r2SCAN gives alpha-NiMoO4 (C2/m) (+2.4% biaxial strain in the (001) plane, other dimensions held) a largest local spin magnetic moment μ_spin of 1.681 μB, an energy relative to the unstrained structure of 12.14 meV per atom and a mean biaxial stress (tension positive) of 6.216 GPa. Measurements on unstrained NiMoO4 (C2/m) find an ordered moment of 1.62 μB (for Ni, 1.5 K, neutron powder diffraction).
LDA predicts that rutile GeO2 has a computed band gap E_g of 1.55 eV. As measured, GeO2 (P42/mnm) has a band gap of 4.68 eV (rutile).